Calculated properties

Sr2TiSnO6 [I4/m] (+1% strain applied along the [110] axis) was studied in HSE03, where its calculated Eg^dir equals 4.117 eV. ordered Ge0.5Si2Sn0.5C2 [P3m1] (under an applied pressure of 4 GPa) was studied in DFT-PBE, where its DOS within ~0.2 eV of EF equals 0.188 states/eV per atom. Within PET-OMat-S+D3(BJ) (machine-learned potential), ordered MoS1.5Te0.5 [P3m1] is found to have a lowest optical phonon frequency at Γ (imaginary shown as negative) of 30.65 cm-1. Within PET-OMat-S (machine-learned potential), B5Sb3As2 [Imm2] is found to have a Debye temperature ΘD from the average sound velocity of 512.3 K. Within DFT-HSE06, Tl4Au6S5 [P31m] is found to have a calculated Eg^dir of 1.531 eV. Experimentally, AuAl (β) has a formation enthalpy of -77.4 kJ/mol. AuAl [Cmmm] was studied in r2SCAN+D3(BJ), where its E_f equals -0.3 eV atom⁻¹. ordered Hf0.25Ti0.75O2 [P-4m2] was studied in DFT-HSE06, where its calculated band-gap energy equals 3.5 eV. In the lab, KNbO3 (P4mm) shows a volume of 12.98 Å³/atom (diffraction). rhombohedral perovskite potassium niobate was studied in DFT-PBE, where its cell volume per atom equals 13 Å^3/atom.